First-principles data

With rSCAN, we obtain for Ge$_{2}$NiRu (P2$_{1}$/m, No. 11) (-2.4% isotropic strain within the (001) plane) an atomic volume of 13.8 A^3/atom.

With DFT-LDA, we obtain for Cu$_{4}$NbTi (F$\bar{4}$3m, No. 216) an atomic volume of 12.8 A^3/atom.

With MACE-MPA-0 (machine-learned potential), we obtain for TaNi3Cu3Ga (Pmmm) an atomic volume of 12.5 A^3/atom.

Calculations on As$_{2}$PbSi (R3m, No. 160) with DFT-LDA yield an atomic volume of 27.7 A^3/atom.

With r2SCAN meta-GGA, we obtain for Al$_{5}$CuIrNi$_{3}$ (P4mm, No. 99) an atomic volume of 12.3 A^3/atom.

Calculations on BInN$_{2}$ (P$\bar{6}$m2, No. 187) with SCAN yield an atomic volume of 11.6 A^3/atom.

Calculations on In2Al3SbAs4 (Cm) with GGA-PBE yield an atomic volume of 26.9 A^3/atom.

Calculations on Li$_{2}$MoO$_{4}$Zr (P$\bar{6}$m2, No. 187) (+1.5% isotropic strain within the (0001) plane) with GGA-PBEsol yield an atomic volume of 10.0 A^3/atom.

Calculations on GaN$_{6}$Sc$_{5}$ (C2/m, No. 12) with GGA-PBEsol yield an atomic volume of 10.9 A^3/atom.

Calculations on NaO (Immm, No. 71) (-1.2% isotropic strain within the (010) plane) with r2SCAN+D3(BJ) yield an atomic volume of 12.6 A^3/atom. As measured, unstrained NaO (P-62m) has a volume of 12.48 Å³/atom (diffraction).

Calculations on Al$_{4}$Mo$_{2}$PtRh (R$\bar{3}$m, No. 166) (at 12 GPa) with SevenNet-0 (machine-learned potential) yield an atomic volume of 13.8 A^3/atom.

With GGA-PBEsol, we obtain for CrN$_{2}$Ti (R$\bar{3}$m, No. 166) (at 1.5 GPa) an atomic volume of 8.8 A^3/atom.